PBE+U predicts that K3CoGe2O7 (space group C2/c, monoclinic) has a largest spin moment on one atom of 3.020 μB.

PBEsol gives TaV2WO8 (space group Cmm2) (on the lattice of TaNb2WO8) a calculated band gap of 0.00 eV.

PBEsol predicts that Sn3P2 (space group Pn-3m, cubic) has a volume of 27.5 Å³/atom.

r2SCAN predicts that CdSnSiGeO7 (space group P1, triclinic) (+2.4% [010] uniaxial strain) has a volume of 12.6 Å³/atom.

r2SCAN gives tetragonal BaTiO3 (space group P4mm, tetragonal) (+2% [100] uniaxial strain) (remark: without LO-TO splitting) a top optical phonon of 541 cm-1. Experimentally, unstrained BaTiO3 (tetragonal perovskite, P4mm) has a highest zone-centre phonon of 520 cm⁻¹ (powder, 300 K, Raman spectroscopy).

PET-OMAD-S (machine-learned potential) predicts that Ag6ZnSn (space group Pmm2, orthorhombic) ((100) plane strained biaxially by +1.2%) has a volume of 17.2 Å³/atom.

PBE gives Ca2TiSnO6 (space group P4/mmm) (remark: doubtful) a hole mass (harmonic mean over directions) of 1.187 m_e.

r2SCAN gives TaNbW5Mo (space group R3m, rhombohedral) a volume of 16.4 Å³/atom.

PBEsol+D3 gives AlBN2 (space group P-4m2, tetragonal) ((100) plane strained biaxially by -1%) an energy relative to the unstrained cell of 3.594 meV/atom and a mean in-plane stress, positive in tension of -7.159 GPa.

LDA gives ordered In0.4Ga0.6P (space group R3m, rhombohedral) a hole mass (harmonic mean over directions) of 0.194 m_e.

rigid-ion Morse (force field) gives ordered Sn0.25Si0.75O2 (space group C2/m, monoclinic) (-1% [010] uniaxial strain) a volume of 9.1 Å³/atom.

HSE06+D3(BJ)-ATM gives TiVO4 (space group Imm2, orthorhombic) a net moment of 0.17 μB/atom.

PET-OMAD-S (machine-learned potential) gives Cu2SnS3 (space group Cm, monoclinic) (Cm configuration) an energy of formation of -0.31 eV/atom. Measurements on Cu2SnS3 (Cc) find a formation enthalpy of -263.8 kJ/mol (powder, measured enthalpy of 2CuS + SnS reaction).

LDA predicts that CsSc3Au2Te6 (space group C2/m, monoclinic) (+1.5% [010] uniaxial strain) has a longest distance from Sc to its first shell of neighbours of 2.955 Å and a mean transverse strain of -0.341 %.

HSE06@PBE predicts that Ta2O5 (space group Cmmm) (+1% biaxial strain in the (100) plane) has a calculated smallest direct gap of 4.499 eV. Experiment gives unstrained Ta2O5 (Amm2) a band gap of 4.0 eV (powder, diffuse reflectance).

PBEsol gives NdMn2Si2 (space group I4/mmm, tetragonal) (+2% [001] uniaxial strain) a mean transverse strain of -0.583 %.